Simulation summary

At the RPBE level, C1 Cr2 Ga1 (space group P63/mmc) shows a formation energy of -0.11 eV per atom.

When Ni1 Sb1 Y1 (F-43m) is measured, the volume is 20.96 Å³/atom (diffraction). At the r2SCAN level, Ni1 Sb1 Y1 (space group F-43m) shows a volume of 21.1 Å³ per atom.

According to r2SCAN+rVV10, Au2 Ge2 La1 (space group I4/mmm) has a volume of 20.6 Å³ per atom.

According to LC-ωPBE, Lu1 Na1 S2 (space group R-3m) (using the r²SCAN-relaxed structure) has a calculated least direct gap of 9.42 eV.

At the r2SCAN+D4 level, cubic Rb2TeI6 shows a lattice constant a of 11.667 Å.

At the B3LYP level, B1 In2 O12 P3 (space group P63/m) shows a formation energy of -2.27 eV per atom.

At the revTPSS level, As1 K3 Nb2 Se11 (space group Cc) shows a formation energy of -0.78 eV per atom.

Experiment gives As1 S4 Tl3 (Pnma) a = 8.894, b = 10.855, c = 9.079 Å (diffraction, on the paper's own axes). According to vdW-DF2, As1 S4 Tl3 (space group Pnma) has a lattice constant a of 9.384 Å, a lattice constant b of 11.407 Å and a lattice constant c of 9.573 Å.

In the lab, WSi2 (I4/mmm) shows a volume of 13.48 Å³/atom (diffraction). At the revTPSS level, C11b WSi2 shows a volume of 13.3 Å³ per atom.

At the r2SCANh level, Br5 Rb1 Sn2 (space group I4/mcm) shows a volume of 33.8 Å³ per atom.

As measured, MnFe2O4 (Fd-3m) has a saturation moment per atom of 0.714 μB (spinel). At the r2SCAN level, spinel MnFe2O4 (space group Fd-3m) shows a net magnetic moment of 0.71 μB per atom.

At the rev-vdW-DF2 level, CaTiSiO5 (space group C2/c) shows an elastic constant C33 of 241 GPa, an elastic constant C44 of 49.7 GPa and an elastic constant C66 of 63.6 GPa.